First-principles data

Compound & Symmetry & Theory & Calculated band gap [eV] & measured \\
\hline
Li$_2$Ag$_2$MgF$_6$ & C2/m & HSE06 & 4.14 & - \\
O₄RbSTl & Cmcm, #63 & HSE06 & 4.70 & - \\
C4H5N3BrCl & P-1 & HSE06 & 3.36 & - \\
NaTlYCl$_5$ & C2/c & r2SCAN+rVV10 & 4.64 & - \\
NaBa$_3$Pu$_2$O$_9$ & Cm & HSE06 & 2.53 & - \\
NiIr$_3$ & Imm2 & r2SCAN & 0.00 & - \\
In3AlSb4 & I-42m & GW (G₀W₀@r2SCAN) & 0.82 & - \\
Ag2HgIrF8 & P2/m & HSE06 & 1.78 & - \\
HfVO$_4$ & P2/c & GW (G₀W₀@r2SCAN) & 1.84 & - \\
C$_6$H$_8$BKN$_4$ & Cmc2$_1$ & HSE06 & 5.76 & - \\
C₁₃H₉N₂O₃ReS & P-1 & HSE06 & 2.46 & - \\
Ca$_2$InSn & P4/mmm & r2SCAN & 0.00 & - \\
Na$_3$Sr$_2$EuBiSb$_2$ & Amm2 & HSE06 & 1.15 & - \\
RbNpH$_2$Br$_8$ & P$\bar{1}$ & HSE06 & 1.81 & - \\
Rb$_2$PtAs & Cmcm & HSE06 & 0.00 & - \\
FeSc$_2$PuO$_8$ & Cmmm & HSE06 & 2.52 & - \\
CaNi2Zn9 & P6/mmm & r2SCAN & 0.00 & - \\
Sr2InGaTe5 & Cmc21 & r2SCAN+rVV10 & 0.78 & - \\
Sr$_4$LaMn$_5$O$_{15}$ & P$\bar{1}$ & r2SCAN+U & 0.00 & - \\
Sr2La4As3N2 & I4/mmm & r2SCAN+rVV10 & 0.00 & - \\
Ag$_2$GaTe$_3$ & Cc & HSE06 & 0.00 & - \\
Sr$_3$Mg$_2$Sb$_4$ & C2/m & HSE06 & 0.00 & - \\
C$_6$H$_{18}$I$_2$N$_2$ & P2$_1$/c & HSE06 & 5.52 & - \\
CsRbNpO4 & I4mm & HSE06 & 3.39 & - \\
PdGe$_{14}$Si$_{17}$ & Pm & HSE06 & 0.00 & - \\
Tl$_5$Nb$_2$S$_4$Br$_9$ & Immm & HSE06 & 2.60 & - \\
Ni12Pt2Si7 & P-6 & HSE06 & 0.00 & - \\
K$_3$Tl$_3$GeBr$_8$ & R$\bar{3}$m & HSE06 & 3.82 & - \\
Ca$_2$ZnN$_2$ & I4/mmm & GW (G₀W₀@r2SCAN) & 1.90 & band gap = 1.6 eV (crystalline Ca2ZnN2, powder) \\
YMg$_{11}$In & C2/m & r2SCAN & 0.00 & - \\
LaNiIn$_6$ & P4/mmm & r2SCAN & 0.00 & - \\
CrF6 & R-3 & HSE06 & 3.39 & - \\